First-principles data

Within DFT (PBEsol), CoIr2Si6 in I4/mmm is found to have a mean atomic volume of 14.3 A^3/atom.
Within HSE06@PBE, CaB2PtO6 in R-3 is found to have a computed VBM–CBM gap of 3.89 eV.
Within DFT (PBEsol), LaRu3Si2 in P6/mmm (+1.2% biaxial strain parallel to (0001)) is found to have a computed VBM–CBM gap of 0.00 eV. In experiments on unstrained LaRu3Si2 (phase not stated), the band gap is 0 eV (a metal, no gap).
perovskite magnesium metagermanate (under uniaxial strain of +1.5% in the [001] direction) was studied in PBE+D3, where its m_h* (harmonic average over directions) equals 1.210 m₀, its energy relative to the unstrained structure equals 1.827 meV per atom and its σ (uniaxial, tension positive) equals 3.895 GPa.
Within DFT (LDA), HfSiO4 (hafnium(IV) silicate) in Imm2 (at a pressure of 7.5 GPa) is found to have a computed minimum direct energy gap of 4.711 eV.
Within DFT (PBE), ordered CdS0.5Se0.5 in C2/m (-1.5% biaxial strain parallel to (100)) is found to have a mean atomic volume of 21.9 A^3/atom.
Within DFT (PBE), PdTe2 in P-3m1 (at 8 GPa) is found to have a mean atomic volume of 23.3 A^3/atom. When PdTe2 (P-3m1) at ambient pressure is measured, the volume is 23.90 Å³/atom (113 K, diffraction).
Within rVV10, GeGa2Te4 in R-3m (using the GeSb2Te4 cell parameters) is found to have an average nearest-neighbor distance of 2.925 Å and a mean distance between the gallium site and the 6 closest atoms of 3.051 Å.
Within DFT (PBE), WZ aluminium arsenide is found to have a minimum optical phonon frequency ω_min at the Γ point (imaginary modes negative) of 70.81 cm⁻¹ and a mean clamped-ion dielectric constant of 9.488. When AlAs (F-43m) is measured, the electronic permittivity is 8.16.
Within PBE+D3(BJ), ordered Mo0.25W0.75S2 in R3m (-2.25% biaxial strain parallel to (0001)) is found to have a minimum optical phonon frequency ω_min at the Γ point (imaginary modes negative) of 137.9 cm⁻¹, a mean clamped-ion dielectric constant of 11.84 and a static refractive index n(0) averaged over directions of 3.442.
InAlAsSb in P3m1 was studied in optB88-vdW, where its formation energy equals -0.26 eV per atom.
Within PBE0@PBE, ordered Cd0.5Zn0.5Te in R3m is found to have a computed VBM–CBM gap of 2.25 eV.